* perovskite CoSrO₃, without spin polarization: MS2 energy relative to the ferromagnetically initialized state 78.10 meV per Co atom
* Zr₂TiO₆ (zirconium titanium oxide) [No. 139]: SCAN computed band gap 1.77 eV
* SnGeSi₂O₈ [No. 1]: DFT (PBE) electron effective mass 0.73 m_e
* Nb [Im-3m]: DFT (PBE) K_0 170 GPa; vs measured: bulk modulus 170.2 GPa (298 K, isothermal)
* PtPd₂Li₂SN₈ [No. 12]: DFT (PBE) DOS near E_F (about ±0.4 eV) 0.569 states/eV per atom
* GaAlAs₂ (gallium aluminum arsenide) [No. 216]: GFN1-xTB (tight binding) V/N 22.8 A^3/atom
* SnGeSe₄ [No. 164]: PBE+D3(BJ) V/N 23.8 A^3/atom
* TaIrO₄ (tantalum iridium oxide) [No. 47]: DFT (LDA) (remark: doubtful: it includes the strain energy of another functional's geometry) ΔE_f -2.10 eV per atom
* Ti₂Hf₃Nb₂C₇ (titanium hafnium niobium carbide) [No. 44], at a pressure of 20 GPa: DFT (PBEsol) largest Ti–ligand distance in the first coordination shell 2.195 Å, volume change -6.187 %
* intermetallic MoOs₂Al [No. 225]: DFT (LDA) DOS near E_F (about ±0.2 eV) 0.583 states/eV per atom, average Fermi velocity 3.699 10⁵ m/s, Hill shear modulus 124.2 GPa, Hill-averaged Young's modulus 328.8 GPa, elastic constant C11 439.7 GPa, elastic constant C12 246.5 GPa
* intermetallic LiMgPdAu [No. 216]: optB86b-vdW V/N 15.9 A^3/atom
* ScInO₃ (scandium indium oxide) [No. 221]: MACE-MPA-0 (machine-learned potential) ΔE_f -2.00 eV per atom
* NiAs-type MoN, -4.5% [11̄00] uniaxial strain: DFT (PBE) V/N 9.8 A^3/atom; vs measured: unstrained MoN (P63mc): volume 10.01 Å³/atom (diffraction)
* Pt₃PdSiGe₃ [No. 6], -1.5% (001) biaxial strain, out-of-plane dimension fixed: DFT (r2SCAN) DOS near E_F (about ±0.2 eV) 0.265 states/eV per atom, strain-induced change in total energy 8.763 meV/atom, avg. in-plane stress (+ = tension) -5.825 GPa
* PdGeO₂ [No. 166], (0001) in-plane biaxial strain of -2.4%: DFT (PBEsol) V/N 11.8 A^3/atom
* intermetallic FePt [No. 166]: DFT (PBE) DOS near E_F (about ±0.2 eV) 0.832 states/eV per atom, average Fermi velocity 4.123 10⁵ m/s, spin polarization around the Fermi energy -56.04 %, maximum spin magnetic moment on a single atom 2.894 μB; vs measured: FePt (CuAuI type, P4/mmm): ordered moment 2.8 μB (for Fe, 300 K, atomically ordered)
* defect chalcopyrite Ga₂CdSe₄, (110) in-plane biaxial strain of -1%: HSE06@PBE computed lowest direct band-gap energy E_dir 2.250 eV; vs measured: unstrained Ga2CdSe4 (thiogallate, I-4): smallest direct gap 2.32 eV (300 K, allowed transition, optical)
* MgLa₂O₄ (magnesium lanthanum oxide) [No. 139], +1.6% [110] uniaxial strain: SevenNet-0 (machine-learned potential) strain-induced change in total energy 1.587 meV/atom, uniaxial stress (tension positive) 2.282 GPa
* ZnPbSSe [No. 156], [11̄00] axis strained by +1.5%, remaining dimensions unchanged: PBE0@PBE (remark: doubtful: the step to a band edge, which was taken from another method's bands, may not hold here) computed lowest direct band-gap energy E_dir 0.921 eV
* WMo3SSe7, sheet, +2% biaxial strain in its plane: LAK (remark: doubtful) ionization energy 5.64 eV
* In₈P₇As [No. 42], (001) in-plane biaxial strain of +1%: GFN1-xTB (tight binding) V/N 27.0 A^3/atom
* SnSiC₂ [No. 156], (0001) in-plane biaxial strain of +1.2%: DFT (PBEsol) hole effective mass m_h* harmonically averaged over directions 0.426 m_e
* NaAg2PS4 [P-421m]: DFT (PBE) electron effective mass 0.27 m_e
* Pt₂SSe₃ [No. 11], -0.5% [001] uniaxial strain: GFN1-xTB (tight binding) (remark: doubtful: it relaxed to a cell whose proportions differ from the given one's by over 8%) DOS near E_F (about ±0.4 eV) 0.141 states/eV per atom, strain-induced change in total energy 0.017 meV/atom, uniaxial stress (tension positive) -0.043 GPa